How well do first-principles methods describe In2Mo2O7(SeO3)2·H2O (C2/c)?

### Volume
| source | value | notes |
|---|---|---|
| DFT (r2SCAN) | 13.24 Å³/atom | calculated |
| measured | 13.02 Å³/atom | 293 K, diffraction |